Simulation summary

crystal & symmetry & case & experiment & method & volume per atom [Å^3/atom] \\
\hline
W$_2$MoS$_9$ & Cmmm & under 4 GPa & - & PBEsol & 25.9 \\
Ti$_5$ZrN$_6$ & C2/m & - & - & PBEsol & 9.8 \\
InCu7O4 & P2/m & +1% uniaxial strain along [001] & - & PBEsol & 13.8 \\
AlInCu$_2$O$_4$ & P$\bar{3}$m1 & - & - & SevenNet-l3i5+D3(BJ) (machine-learned potential) & 11.9 \\
SSeSn4Te2 & Pm, No. 6 & - & - & LDA & 27.3 \\
thortveitite-type indium germanate & C2/m & ε_[010] = +1%, uniaxial & unstrained In2Ge2O7 (C2/m): volume 12.73 Å³/atom (300 K, diffraction) & PBEsol & 13.1 \\
Ga$_3$SbS$_4$ & I4/mmm & (001) in-plane biaxial strain of -3% & - & r2SCAN & 19.0 \\
InGaO$_3$ & C2/m & - & InGaO3 (P63/mmc): volume 11.42 Å³/atom (diffraction) & SevenNet-0 (machine-learned potential) & 12.1 \\
delta-WN & P-6m2 & - & volume 10.23 Å³/atom (diffraction) & PW91 & 10.4 \\
hexagonal cadmium telluride & - & - & CdTe (F-43m): volume 34.01 Å³/atom (diffraction) & PBE & 36.4 \\
In2AlN2As & Pm & - & - & PET-OMat-S (machine-learned potential) & 17.6 \\
MnFeCoNi5 & Pmm2 & - & - & PET-OMat-S (machine-learned potential) & 11.1 \\
ZrScInC & P-6m2 & -3% biaxial strain in the (10-10) plane & - & PBEsol & 17.2 \\
NiRu & P4/mmm & - & - & PBE & 12.4 \\
niobium carbide (NbC) & P$\bar{6}$m2 & - & NbC (Fm-3m): volume 11.16 Å³/atom (diffraction) & LDA & 11.1 \\
FeCrB$_2$ & I4$_1$md & ε_[110] = +1%, uniaxial & - & PBE & 8.3 \\